DFT results

| Compound | Symmetry | System | Functional | Calculated E_gap [eV] | experiment |
|---|---|---|---|---|---|
| In₄As₃Sb | P-4m2, #115 | - | DFT-HSE06 | 0.22 | - |
| Ti₃Ru₃Si₂Ge | P-6, #174 | - | DFT-HSE06 | 0.00 | - |
| Cr₆Al₂GaB₆ | C2/m, #12 | under biaxial strain of +3% in the (100) plane, other dimensions fixed | DFT-PBEsol | 0.00 | - |
| InSeCl₇ | P1, #1 | P = 2 GPa | r²SCAN+D3(BJ) | 3.13 | - |
| ZnPb₄Se₅ | R-3m, #166 | - | DFT-PBEsol | 0.00 | - |
| Hf2TaWS8 | P3m1 | - | sX-LDA | 0.00 | - |
| aluminum nitride (AlN) | - | +3.38% [11-20]/[1-100] shear strain | GLLB-SC | 6.54 | unstrained AlN (2H, P63mc): band gap 6.2 eV (direct) |
| Y₂BiO₂ | I4/mmm, #139 | +3.6% [100] uniaxial strain | OFR2 | 0.00 | unstrained Y2BiO2 (I4/mmm): band gap 0 eV (a metal, no gap) |
| molybdenum (Mo) | - | - | r²SCAN-L | 0.00 | band gap 0 eV (a metal, no gap) |
| TaNO | C2/m, #12 | under biaxial strain of +1.6% in the (100) plane, other dimensions fixed | DFT-HSE06 | 3.19 | unstrained TaNO (C2/m): band gap 2.03 eV (powder, optical) |
| FeAg₃F₇ | Cmmm, #65 | - | LAK | 0.00 | - |
| Ca2BiNbO6 | C2/m | -3% uniaxial strain along [010], other dimensions held | DD-r²SCANH | 3.31 | - |
| Ga3PAsSb | P3m1 | P3m1 order with 8% unlike pairs | DFT-HSE06 | 0.25 | - |
| VWIn | P3m1, #156 | - | DFT-HSE06 | 0.00 | - |
| CaAg₂S₂ | I4₁/amd, #141 | - | DFT-HSE06 | 2.74 | - |
| C12H10I2CdN2O4 | P-1 | - | HSE06+D3 | 2.57 | - |